Task: estimate the DFT (r2SCAN) result for cubic lanthanum aluminate.
Answer: optical absorption threshold at 10 per micron 5.189 eV, reflectance at 589 nm 13.02 %, RI at 589 nm 2.129, Im(ñ) at 589 nm 0.000, RI at 193 nm 2.175 and Im(ñ) at 193 nm 0.806
Experiment gives LaAlO3 (R-3c) a refractive index of 2 (single crystal, at 611 nm).

Task: estimate the PBEsol+DMFT result for Fe2CoPt2Ni in P4mm.
Answer: largest persistent d-electron local moment in the paramagnet 2.499 Bohr magnetons and largest equal-time local magnetic moment of any d shell 2.767 Bohr magnetons

Task: estimate the PBEsol+D3(BJ) result for monoclinic Cu₂C₂N₂SeS in Pc ((2+2) SL).
Answer: m_e* 0.52 m_0

Q: What does PET-OMat-S (machine-learned potential) give for cubic magnesium silicide?
A: The volume is 22 A^3/atom.
Experiment gives Mg2Si (Fm-3m) a volume of 21.22 Å³/atom (diffraction).

Q: What does DFT (r2SCAN) give for orthorhombic Hf-Sn compound HfSn₂ in Cmcm?
A: The formation enthalpy is -0.2 eV/atom.

Task: estimate the DFT (r2SCAN) result for monoclinic BaCaPt₄Bi₂Sb₂ in P2₁/m ((2+2) SL).
Answer: density of states within about 0.4 eV of the Fermi energy 0.463 states/eV per atom

Task: estimate the DFT (r2SCAN) result for tetragonal Pt₂Pd₂SiGe in P4/nmm ((2+2) SL).
Answer: formation enthalpy -0.6 eV/atom

Task: estimate the PET-OMat-S (machine-learned potential) result for tetragonal Zr-Ti-Mn-Rh compound Zr₂Ti₂Mn₃Rh in P4/mmm ((4+4) SL) (remark: doubtful: it relaxed to a cell whose proportions differ from the given one's by over 8%).
Answer: formation enthalpy -0.3 eV/atom